| crystal | space group | case | lab value | functional | remark | result |
|---|---|---|---|---|---|---|
| WZ InP | - | - | InP (wurtzite, P63mc): band gap 1.49 eV (nanostructure, 10 K, transient Rayleigh scattering) | HSE06@PBE | - | calculated band gap 1.17 eV |
| chalcopyrite SnZnP2 | - | (110) face, 6.0 Å film | - | PET-OMAD-S (machine-learned potential) | - | surface energy 0.83 J/m² |
| monoclinic La2Au6SnSiAl2 | C2/m | - | - | PBE | - | formation energy -0.56 eV per atom |
| zinc-blende CdTe | F-43m | - | volume 34.01 Å³/atom (diffraction) | PBE | - | volume 35.9 Å³ per atom |
| trigonal MoVN2 | P3m1 | - | - | PBEsol | - | lattice constant a 2.782 Å; lattice constant c 10.91 Å |
| Zr3SnS8 | P-3m1 | sheet, 1 layer | - | PBE+D3(BJ) | doubtful: the gap is so narrow that the bands may be crossed or inverted | calculated smallest direct gap 0.059 eV |
| α-Ga2O3 | R-3c | - | Ga2O3 (C2/m): formation enthalpy -1080 kJ/mol (298 K) | PBE | - | formation energy -1.81 eV per atom |
| hexagonal La2O3 | - | F substitutional on O (F_{O}) (6-fold site), under +1% of biaxial strain in the (0001) plane, 1 in 18 | - | LDA (VWN) | doubtful | net spin moment of the cell 0.001 μB; largest spin moment on one atom 0.000 μB |
| trigonal WNbTaP3 | P3m1 | - | - | optB86b-vdW | - | density of states within about 0.4 eV of the Fermi level 0.344 states/eV per atom |
| RhCuAl4 | I422 | (100) surface, 9.1 Å film | - | r2SCAN | - | work function 4.38 eV |
| Fe3Re | - | slab cut parallel to the (0001) plane, about 10 Å thick ({0001} on the underlying hexagonal axes) | - | PBEsol | doubtful | density of states within about 0.2 eV of the Fermi level 1.305 states/eV per atom |
| tetragonal MgNa4Te2Br2 | I4/mmm | - | - | PBE | - | hole mass (harmonic mean over directions) 0.541 m_e; shear modulus (Hill average) 13.92 GPa; Young's modulus (Hill average) 34.85 GPa; elastic constant C11 51.39 GPa; elastic constant C12 20.99 GPa; elastic constant C13 12.86 GPa |
| monoclinic ordered Mg0.5Zn0.5O | Cm | In substitutional on Zn (In_{Zn}), under -1.5% of biaxial strain in the (10-10) plane ({211} on the underlying cubic axes), 1 in 9 | - | PBEsol | - | substitution energy 1.14 eV |
| hexagonal AlTi2N | P6_3/mmc | neutral antisite N on the Al sublattice (N_{Al}), 32-atom cell | - | LDA | - | density of states within about 0.4 eV of the Fermi level 0.500 states/eV per atom |
| tetragonal PbSiC2 | P-4m2 | In substitutional on Si (In_{Si}), 1 in 8 | - | PBE | - | lattice constant a 3.428 Å; lattice constant c 4.950 Å; mean distance from the doped site to its 4 nearest neighbours 2.251 Å; change in volume per atom 3.209 % |
| monoclinic Hg3ZnCd2Mg2Te8 | Cm | - | - | PET-MAD-S 1.6 (machine-learned potential) | - | transverse speed of sound in a polycrystal 1.506 km/s; elastic Debye temperature 155.5 K |
| Be3CS | P3m1 | Cl substituting for S, under -1.2% of biaxial strain in the (0001) plane (on the ordered crystal's own axes), 25% Cl | - | rSCAN | - | calculated widest gap near the Fermi level 0.717 eV; calculated gap between filled and empty levels 0.000 eV |
| MgLu | P-6m2 | - | - | PBEsol | - | formation energy 0.09 eV per atom |
| monoclinic GaIn5As3Sb3 | Pm | - | - | PBEsol | - | volume 30.4 Å³ per atom |
| trigonal SbBN2 | P3m1 | - | - | LDA | doubtful: the average over energy may be far from the value at the Fermi level itself, and can even change the other way | density of states within about 0.4 eV of the Fermi level 0.027 states/eV per atom |
| tetragonal BiCuOTe | P4/nmm | (100) face, 8.0 Å film | - | r2SCAN | doubtful: it includes the strain energy of another functional's geometry | surface energy 0.36 J/m² |
| Co3Se4 | - | slab cut parallel to the (001) plane, about 11 Å thick | - | r2SCAN | - | density of states within about 0.2 eV of the Fermi level 0.534 states/eV per atom; spin polarisation near the Fermi level 0.42 % |
| Mg4TeSe3 | R3m | (11-20) surface, 10.8 Å film | - | PBEsol | - | surface energy 0.43 J/m² |
| wolframite-type WMnO4 | - | (001) face, 7.5 Å film | - | PBEsol | - | surface energy 1.21 J/m² |
| orthorhombic SnO | Pmmn | Ga substitutional on Sn (Ga_{Sn}), under -1.6% of biaxial strain in the (100) plane, 25% Ga | - | PBE+D2 | - | density of states within about 0.4 eV of the Fermi level 0.190 states/eV per atom |
| CdCl2-type CdBr2 | - | ultrathin sheet, 3 layers | - | LDA | - | electron affinity 4.39 eV |
| rhombohedral AlInO3 | R3m | - | - | PBE | - | shear modulus (Hill average) 85.78 GPa; Young's modulus (Hill average) 222.4 GPa; elastic constant C11 285.3 GPa; elastic constant C12 141.4 GPa; elastic constant C13 120.7 GPa |
| monoclinic ordered SnS0.25Se1.75 | Pm | P substitutional on Se (P_{Se}) (site 4 of 7), 1 in 14 | - | MACE-MPA-0 (machine-learned potential) | doubtful: it includes the strain energy of another functional's geometry | substitution energy 1.69 eV |
| half-Heusler FeTiSb | - | - | - | RPBE | - | density of states within about 0.4 eV of the Fermi level 0.864 states/eV per atom; spin polarisation near the Fermi level -62.85 %; largest spin moment on one atom 1.304 μB |
| Na3LiS4 | P-6m2 | - | - | PET-OMAD-S (machine-learned potential) | - | volume 20.5 Å³ per atom |
| rutile HfO2 | P42/mnm | (100) surface, 12.0 Å film | bulk HfO2 (phase not stated): smallest direct gap 5.9 eV | r2SCAN | - | calculated smallest direct gap 4.662 eV |
| B2 CsCl | - | - | band gap 8.3 eV (CsCl type, mostly low-temperature values) | PBEsol | - | calculated widest gap near the Fermi level 5.229 eV; calculated gap between filled and empty levels 5.229 eV |